Li2GeS3 in Cc
functional: GGA-PBE
remark: doubtful
harmonic mean of the directional hole effective masses: 0.837 m₀

γ-titanium aluminide in P4/mmm, tetragonal
functional: SevenNet-l3i5 (machine-learned potential)
energy per atom referenced to the P-6m2 structure: -158.2 meV atom⁻¹

MnMo in Cmmm, orthorhombic, uniaxially strained by +0.5% along [100]
functional: LDA
net spin moment: 0.63 μ_B/atom

ordered ZnSe0.5S0.5 in P-4m2, tetragonal, (001) in-plane biaxial strain of -1%
functional: GGA-PBEsol
E_strained − E_unstrained: 1.247 meV atom⁻¹
mean in-plane stress σ∥ (positive = tensile): -0.877 GPa

ordered Ta0.5Nb0.5N in P3m1, trigonal
functional: PET-OMAD-S (machine-learned potential)
E_f: -0.89 eV/atom

ZnHfO3 in R3c
functional: MACE-MPA-0+D3(BJ) (machine-learned potential)
cell volume per atom: 11.7 Å^3/atom

Ge in Ia-3, at 1 GPa
functional: GFN1-xTB (tight binding)
density of states N(E) averaged over approximately EF ± 0.2 eV: 0.169 states/eV per atom

γ-tungsten(VI) oxide, (100) in-plane biaxial strain of -2.4%
functional: GGA-PBEsol
cell parameter a: 7.702 Å
cell parameter along the b axis: 7.318 Å
unit cell dimension c: 7.511 Å
crystal density: 7.276 g/cc
mean nearest-neighbour (NN) spacing: 1.814 Å
minimum first-shell distance around O: 1.788 Å
experimental value: WO3 (monoclinic, P21/c): a = 7.297, b = 7.528, c = 7.68 Å (powder, P21/n setting, XRD Rietveld refinement, on the paper's own axes); unstrained WO3 (monoclinic, P21/c): density = 7.2 g/cm³

Ca3AsSb in Pmm2, orthorhombic, (001) in-plane biaxial strain of +1%
functional: RPBE
calculated electronic band gap: 0.88 eV

Cd4KP3 in R-3m, rhombohedral, (0001) in-plane biaxial strain of +3%
functional: PBEsol+D3(BJ)
cell volume per atom: 23.3 Å^3/atom
experimental value: unstrained Cd4KP3 (R-3m): volume = 24.20 Å³/atom (200 K, diffraction)

PdPtF6 in R-3
functional: PET-OMat-S (machine-learned potential)
isotropic shear modulus μ (Hill approximation): 18.18 GPa
VRH Young's modulus: 46.35 GPa
elastic constant C11: 51.65 GPa
elastic constant C12: 12.22 GPa
elastic constant C13: 32.96 GPa
elastic constant C33: 69.91 GPa

Cu2SbPSe6, isolated sheet
functional: GGA-PBEsol
mean nearest-neighbour (NN) spacing: 2.400 Å
vertical distance between the top and bottom atoms: 3.475 Å
cell parameter a: 6.241 Å
mean distance between the copper site and the 6 closest atoms: 2.512 Å

Au2Mn in I4/mmm, tetragonal, (001) in-plane biaxial strain of +1.6%
functional: PET-OMat-S (machine-learned potential)
cell volume per atom: 17.1 Å^3/atom

CGe2Si5 in R3m, rhombohedral
functional: SevenNet-0 (machine-learned potential)
E_f: 0.21 eV/atom

KLiNb2O6 in R3
functional: SevenNet-0 (machine-learned potential)
remark: without LO-TO splitting
highest Γ-point phonon frequency: 874 cm^-1

NbTaAl2Sr4O12 in I4/mmm, tetragonal
functional: GGA-PBE
crystal density: 5.855 g/cc
mean nearest-neighbour (NN) spacing: 2.100 Å
cell parameter a: 5.599 Å
mean distance between the strontium site and the 12 closest atoms: 2.803 Å